Experimentally, unstrained AlCl3 (C2/m) has a volume of 22.09 Å³/atom (diffraction). According to PET-OMAD-S+D3(BJ) (machine-learned potential), AlCl3 (#12) (ε_[010] = -1%, uniaxial) has an average volume per atom of 21.0 Å³/atom.
At the PBEsol+D3 level, In3AlN3As (#156) shows a density of states within about 0.2 eV of the Fermi energy of 0.164 states/eV per atom.